Simulation summary

We ran GGA-PBE on monoclinic Li2CoTiO4 (space group #10) and found that its largest spin moment on one atom is 0.938 μB.
We ran GGA-PBE on MnSnTa2O8 (space group C2/m) (+1.6% biaxial strain in the (100) plane) and found that its largest spin moment on one atom is 4.830 μB, its energy relative to the unstrained cell is 2.297 meV/atom and its mean in-plane stress, positive in tension is 1.509 GPa.
When K2PbNiAs2 (space group Cmce) is calculated with GGA-PBE, the largest spin moment on one atom is 0.000 μB.
When tetragonal ZrMn4P2 (space group #136) is calculated with GGA-PBE, the largest spin moment on one atom is 0.000 μB.
When orthorhombic Ti3VO8 (space group #21) (-3% uniaxial strain along [100], other dimensions held) is calculated with GGA-PBE, the largest spin moment on one atom is 0.815 μB.
When tetragonal Sr2RuSnO6 (space group #87) (+1% uniaxial strain along [001]) is calculated with r²SCAN, the largest spin moment on one atom is 1.156 μB.
When tetragonal Fe2PdZn (space group #123) is calculated with rVV10 (remark: not the ground state), the largest spin moment on one atom is 2.691 μB.
When rhombohedral MnBi2Te4 (space group #166) (-4.5% uniaxial strain along [11-20]) is calculated with PBE+D3(BJ), the largest spin moment on one atom is 4.142 μB, the energy relative to the unstrained cell is 10.68 meV/atom and the uniaxial stress, positive in tension is -2.515 GPa. As measured, unstrained MnBi2Te4 (R-3m) has an ordered moment of 4.04 μB (for Mn, 10 K, neutron powder diffraction).
When orthorhombic Sb2Co2Ga2O9 (space group #55) is calculated with r²SCAN, the largest spin moment on one atom is 0.000 μB.
We ran LAK on monoclinic La3Re2O10 (space group #12) and found that its largest spin moment on one atom is 0.354 μB.
We ran r²SCAN on hexagonal Cs3Cr2F9 (space group #194) and found that its largest spin moment on one atom is 2.840 μB.
When MnSe (space group I-4m2) is calculated with GGA-PBE, the largest spin moment on one atom is 4.018 μB.